Calculated properties

Within SevenNet-0 (machine-learned potential), Cr$_{7}$Ir [P4/mmm, tetragonal] is found to have a bulk modulus of 233 GPa.
Within r²SCAN, Mg2Pb3S3Se2 [Imm2] is found to have a hole mass (harmonic mean over directions) of 0.266 m_e.
SrO$_{2}$ (strontium dioxide) [Pnma, orthorhombic] (+0.8% biaxial strain in the (001) plane) was studied in r²SCAN, where its volume equals 17.5 Å³ per atom. When unstrained SrO2 (I4/mmm) is measured, the volume is 13.76 Å³/atom (diffraction).
Within MACE-MPA-0 (machine-learned potential), TaW$_{5}$Re [Fmm2, orthorhombic] is found to have a volume of 16.2 Å³ per atom.
Zr3Te4 [R-3m] was studied in rev-vdW-DF2, where its density equals 6.850 g/cm³, its mean distance to the nearest neighbour equals 2.909 Å, its lattice constant a equals 3.879 Å, its lattice constant c equals 43.77 Å and its mean distance from the Zr site to its 6 nearest neighbours equals 2.930 Å.
Within GLLB-SC, In$_{2}$GaSe$_{2}$S [P3m1, trigonal] (at 1.5 GPa) is found to have an electron effective mass of 0.14 electron masses.
MgNa2SnS4 [P-42m] was studied in HSE, where its density equals 2.532 g/cm³, its mean distance to the nearest neighbour equals 2.496 Å, its lattice constant a equals 5.618 Å, its lattice constant c equals 6.590 Å and its mean distance from the Na site to its 4 nearest neighbours equals 2.738 Å.
Within GGA-PBEsol, CuAlO$_{2}$ (copper aluminum dioxide) [C2, monoclinic] is found to have a formation energy of -1.95 eV per atom.
Ga3Al5As8 [Cm] (+1.5% uniaxial strain along [001]) was studied in r²SCAN, where its lattice constant a equals 13.92 Å, its lattice constant b equals 7.990 Å, its lattice constant c equals 7.052 Å, its density equals 4.255 g/cm³, its mean distance to the nearest neighbour equals 2.458 Å and its shortest distance from Al to its first shell of neighbours equals 2.453 Å.
Within HSEsol, CsRbRhCl$_{4}$Br$_{2}$ [I$\bar{4}$m2, tetragonal] (remark: doubtful: the run may have ended in a false, metastable or unconverged electronic or spin state) is found to have a theoretical band gap of 0.00 eV.
Within GGA-PBEsol, Ag2TiSe3 [Cmc21] is found to have a volume of 23.5 Å³ per atom.
Au$_{7}$Pb [Fm$\bar{3}$m, cubic] was studied in r²SCAN (remark: doubtful), where its density of states within about 0.2 eV of the Fermi level equals 0.340 states/eV per atom, its shear modulus (Hill average) equals 11.74 GPa, its Young's modulus (Hill average) equals 34.14 GPa, its Poisson's ratio (Hill average) equals 0.454, its longitudinal speed of sound in a polycrystal equals 2.828 km/s and its transverse speed of sound in a polycrystal equals 0.818 km/s.
ScIr$_{2}$Al [Fm$\bar{3}$m, cubic] was studied in optB86b-vdW, where its volume equals 15.0 Å³ per atom.
Within r²SCAN, LaScAl$_{2}$O$_{6}$ [P4/mmm, tetragonal] is found to have an electron effective mass of 0.80 electron masses.
Within SevenNet-l3i5+D3(BJ) (machine-learned potential), C$_{2}$HgN$_{2}$Se$_{2}$ [C2/m, monoclinic] (remark: doubtful: it relaxed to a cell whose proportions differ from the given one's by over 8%) is found to have a formation energy of 0.36 eV per atom.
InGaPSb [P3m1, trigonal] was studied in r²SCAN, where its volume equals 27.2 Å³ per atom.
Within GGA-PBEsol, Na$_{3}$Mn$_{2}$BiO$_{6}$ [C2, monoclinic] (+1.5% biaxial strain in the (001) plane) is found to have a largest spin moment on one atom of 3.475 μB, an energy relative to the unstrained cell of 3.531 meV/atom and a mean in-plane stress, positive in tension of 3.329 GPa.
Within PBEsol+D3, Mg$_{4}$S$_{2}$I$_{3}$Br [Cm, monoclinic] (on the lattice of Mg4Se2I3Br) is found to have a theoretical smallest direct gap of 2.468 eV.
HfTiNi2Si2 [Amm2] (+3% biaxial strain in the (001) plane) was studied in GGA-PBEsol, where its volume equals 14.5 Å³ per atom.
Within TM, Fe$_{2}$Co [P$\bar{3}$m1, trigonal] (-2.4% biaxial strain in the (0001) plane) is found to have a magnetic moment of 2.28 μB per atom.
Within r²SCAN, In$_{4}$CuO$_{7}$ [C2/m, monoclinic] (at 4 GPa) is found to have a longest distance from In to its first shell of neighbours of 2.364 Å and a change in volume of -4.958 %.
Within HSE, LaCo$_{2}$Ga$_{2}$ [P4/nmm, tetragonal] is found to have a density of states within about 0.2 eV of the Fermi level of 0.440 states/eV per atom.
SrZn$_{2}$Sb$_{2}$ [P$\bar{3}$m1, trigonal] was studied in GGA-PBEsol, where its volume equals 26.5 Å³ per atom. As measured, it has a volume of 27.06 Å³/atom (diffraction).
CrVZrN3 [P3m1] (-0.75% biaxial strain in the (0001) plane) was studied in PET-OMat-S (machine-learned potential), where its energy relative to the unstrained cell equals 1.216 meV/atom and its mean in-plane stress, positive in tension equals -2.722 GPa.